We ran r2SCAN on ScGaAl3As5 (Imm2) (remark: without LO-TO splitting) and found that its top optical phonon is 386 cm-1.

When VPtGa (P6_3/mmc, no. 194) is calculated with HSE06 (remark: not the ground state; doubtful), the volume is 14.4 Å³/atom.

We ran BLYP on rock-salt SnTe (Fm-3m) and found that its theoretical band gap is 0.40 eV. In the lab, it shows a band gap of 0.18 eV (NaCl type, at L).

We ran r2SCAN on AgIrZn2 (I-4m2, no. 119) and found that its density is 12.27 g/cm³, its mean distance to the nearest neighbour is 2.659 Å, its lattice constant a is 3.760 Å, its lattice constant c is 8.247 Å and its mean distance from the Ag site to its 12 nearest neighbours is 2.746 Å.

We ran LDA on InCl2Br (C2/m, no. 12) (shear strain of +4.5% between the [010] and [001] directions) and found that its lowest optical phonon at the zone centre (negative if imaginary) is 53.20 cm⁻¹.

When ZrRhNiCu (Pmmm) is calculated with HSEsol (remark: without LO-TO splitting), the top optical phonon is 247 cm-1.

When In4GaAsBi4 (Imm2) is calculated with HSE06 (remark: doubtful: it includes the strain energy of another functional's geometry), the energy of formation is -0.09 eV/atom.

We ran r2SCAN on Na2Ti2O5 (C2/m) and found that its theoretical band gap is 3.62 eV.

When BaIrAsO6 (P312) is calculated with MACE-MPA-0+D3(BJ) (machine-learned potential), the lowest optical phonon at the zone centre (negative if imaginary) is 84.54 cm⁻¹.

We ran PET-OMAD-S (machine-learned potential) on Ta2TiN3 (Cm, no. 8) and found that its volume is 10.3 Å³/atom.

We ran PET-OMat-S (machine-learned potential) on Ga3As2Sb (P6_3mc, no. 186) and found that its mean lattice thermal conductivity at 300 K is 13.67 W/(m K), its lattice thermal conductivity across the c axis at 300 K is 15.39 W/(m K), its lattice thermal conductivity along the c axis at 300 K is 10.22 W/(m K) and its mean lattice thermal conductivity at 300 K with a single isotope of each element is 13.90 W/(m K).

When Mg4ZnO5 (Immm, no. 71) (at 8 GPa) is calculated with HSE06, the theoretical band gap is 5.50 eV.

When La2Pt3Si (Pmm2, no. 25) is calculated with PBEsol, the lattice constant a is 3.938 Å, the lattice constant b is 4.261 Å, the lattice constant c is 7.737 Å, the density is 11.40 g/cm³ and the mean distance to the nearest neighbour is 2.658 Å.

We ran r2SCAN on L12 FePt3 (under biaxial strain of +0.8% in the (001) plane) (remark: not the ground state) and found that its net moment is 1.19 μB/atom. Experimentally, unstrained Fe0.25Pt0.75 (alloy, Fm-3m) has a saturation moment per atom of 0.94 μB (4.2 K, magnetization).

We ran HSE06 on LiCaCoH6 (F-43m) (+1% biaxial strain in the (110) plane) and found that its theoretical smallest direct gap is 4.502 eV.

When fluorite-type PtSn2 (Fm-3m, no. 225) (under biaxial strain of -2.4% in the (110) plane) is calculated with optB88-vdW (remark: without LO-TO splitting), the top optical phonon is 142 cm-1.

When cobalt(II) oxide (Cmc2_1, no. 36) is calculated with OFR2, the net moment is 0.00 μB/atom.

We ran PET-OMat-S+D3(BJ) (machine-learned potential) on gallium(II) sulfide (R-3m, no. 166) and found that its energy relative to the R3m structure is 2.40 meV/atom.

We ran LDA on ZnY2 (P4/mmm) and found that its volume is 23.8 Å³/atom.

We ran HSE06 on scandium arsenate (P2/c, no. 13) and found that its theoretical band gap is 4.58 eV.

When M'-YTaO4 (P2/c) (+2% biaxial strain in the (100) plane) is calculated with CHGNet 0.3.0 (machine-learned potential), the energy relative to the unstrained cell is 5.903 meV/atom and the mean in-plane stress, positive in tension is 3.741 GPa.

When CaMgRh2O2 (Fmmm) is calculated with LDA (remark: doubtful: it includes the strain energy of another functional's geometry), the energy of formation is -1.26 eV/atom.

We ran r2SCANh on Ga3Al2As3P2 (Cm, no. 8) (shear strain of +2.25% between the [001] and [010] directions) and found that its theoretical smallest direct gap is 2.223 eV.

When SrAl2C2 (P-3m1, no. 164) is calculated with TASK, the mean electron mass is 0.35 m_e.